NiRuOF<sub>6</sub> [Cm, no. 8] was studied in r²SCAN+U (remark: the magnetic order is undecided), where its largest local moment equals 1.70 μ_B, its magnetization equals 0.09 T and its energy of the lowest non-ferromagnetic order relative to the ferromagnetic state equals -12 meV per magnetic atom.
Within r²SCAN, Mn<sub>3</sub>Ni<sub>8</sub>ZnAl<sub>4</sub> [P4/mmm, no. 123] is found to have a crystallographic density D<sub>x</sub> of 7.03 g/cm^3, an energy relative to competing phases of 17 meV/atom, an atomization energy per atom of 4.40 eV per atom and a density of states at the Fermi level of 0.46 per eV per atom.
Within a test of r²SCAN+U's magnetic order (no splitting calculated), tetragonal CaMnO<sub>3</sub> is found to have a mean altermagnetic spin-splitting energy calculated with the HSE06 hybrid functional of 0.000 eV.
Lu3AuO4 [Cmcm] was studied in HSE, where its calculated band gap equals 2.23 eV.
Within r²SCAN, LaBS<sub>3</sub> [Pna2<sub>1</sub>, no. 33] is found to have a net magnetization of 0.00 μB/atom.
Ca<sub>2</sub>Pt<sub>2</sub>Al [C2/c, no. 15] was studied in r²SCAN, where its net magnetization equals 0.00 μB/atom.
Within r²SCAN, CsGdZnTe<sub>3</sub> [Cmcm, no. 63] is found to have a largest local moment of 7.02 μ_B, a magnetization of 0.00 T and an energy of the lowest non-ferromagnetic order relative to the ferromagnetic state of -2 meV per magnetic atom.
LiRuWO<sub>6</sub> [Pbcn, no. 60] was studied in r²SCAN+rVV10, where its crystallographic density D<sub>x</sub> equals 6.75 g/cm^3, its energy relative to competing phases equals 36 meV/atom and its atomization energy per atom equals 5.61 eV per atom.
Within HSE, LiCl·H<sub>2</sub>O [Pmm2, no. 25] is found to have a calculated smallest direct gap of 6.19 eV.
Ca(OH)2 [C2/c] was studied in HSE, where its average volume per atom equals 9.9 Å³/atom. When Ca(OH)2 (P-3m1) is measured, the volume is 10.96 Å³/atom (diffraction).
KU2O6 [P212121] was studied in r²SCAN+U, where its ΔH<sub>f</sub> equals -3.17 eV per atom.
Within r²SCAN, NbRhGe [F-43m, no. 216] is found to have a calculated smallest direct gap of 1.29 eV.
Within r²SCAN+rVV10, K<sub>3</sub>Au<sub>3</sub>P<sub>2</sub> [R-3m, no. 166] is found to have an average volume per atom of 25.9 Å³/atom.
Within r²SCAN+U, LiMnO<sub>2</sub> [Imma, no. 74] is found to have a net magnetization of 0.04 μB/atom.
W2NiB2 [Immm] was studied in GGA-PBE, where its calculated band gap equals 0.00 eV.
SrSiF<sub>6</sub> [Fm-3m, no. 225] (gap: HSE06) was studied in the Bethe-Salpeter equation (on r²SCAN's bands, from HSE06's gap), where its energy of the lowest optically active exciton (with E<sub>g</sub> from HSE06) equals 8.04 eV.
Within r²SCAN, CaTl3 [Pm-3m] is found to have a crystallographic density D<sub>x</sub> of 9.66 g/cm^3, an energy relative to competing phases of -7 meV/atom, an atomization energy per atom of 2.37 eV per atom and a density of states at the Fermi level of 0.48 per eV per atom.
MgSn<sub>2</sub>F<sub>6</sub> [Pnnm, no. 58] was studied in HSE, where its calculated smallest direct gap equals 5.04 eV.
Within r²SCAN+U, Sr<sub>2</sub>NiMoO<sub>6</sub> [I4/m, no. 87] is found to have a crystallographic density D<sub>x</sub> of 5.80 g/cm^3.
Within r²SCAN, NaLi2Sb [Fm-3m] is found to have a high-frequency dielectric constant ε<sub>∞</sub> (r2SCAN) of 7.73.
Hg3O2(SO4) [P-1] was studied in r²SCAN+rVV10, where its bulk modulus K equals 58 GPa.
LaScS<sub>3</sub> [Pnma, no. 62] was studied in HSE, where its calculated smallest direct gap equals 2.78 eV.
Within r²SCAN, Zr<sub>5</sub>AlSn<sub>3</sub> [P6<sub>3</sub>/mcm, no. 193] is found to have an energy release (−ΔE) on reactive uptake of F<sub>2</sub> of 9.81 eV per molecule and a relative mass taken up as F<sub>2</sub> in the first step of 18.1 %.
Within GGA-PBE, Te [Pm-3m, no. 221] is found to have an energy relative to competing phases of 44 meV/atom and a density of states at the Fermi level of 0.60 per eV per atom.
Within an independent-particle absorption spectrum (r²SCAN, shifted to G0W0's gap), MoSi<sub>2</sub>P<sub>4</sub> [P6<sub>3</sub>/mmc, no. 194] (gap: G0W0, wavelength: 808, thickness: 500) is found to have a calculated optical absorption edge minus bandgap of 0.02 eV, a refractive index n (λ = 808 nm) of 3.62 and a Δn at 808 nm of 0.402.
Within r²SCAN, Cs3PrS3 [C2/m] is found to have an average volume per atom of 43.0 Å³/atom.
Within GGA-PBE, LuRu<sub>2</sub>Si<sub>2</sub> [I4/mmm, no. 139] is found to have a bulk modulus K of 160 GPa.
Br<sub>2</sub>O<sub>3</sub> [P1, no. 1] was studied in HSE, where its calculated band gap equals 3.10 eV.
Within r²SCAN+rVV10, cubic AlTl2LiCl6 [Fm-3m] is found to have an average volume per atom of 22.8 Å³/atom.
wurtzite CdTe [P63mc] was studied in r²SCAN+rVV10, where its ΔH<sub>f</sub> equals -0.51 eV per atom. Measurements on CdTe (F-43m) find a formation enthalpy of -100.4 kJ/mol, or -0.5203 eV/atom (experimental value from handbooks).
Li<sub>2</sub>ZrN<sub>2</sub> [P-3m1, no. 164] was studied in rev-vdW-DF2, where its average volume per atom equals 10.1 Å³/atom.
Within GGA-PBE, TaNi<sub>3</sub>B<sub>4</sub> [P6<sub>3</sub>/m, no. 176] is found to have a crystallographic density D<sub>x</sub> of 9.17 g/cm^3, an energy relative to competing phases of 61 meV/atom, an atomization energy per atom of 6.31 eV per atom and a density of states at the Fermi level of 0.56 per eV per atom.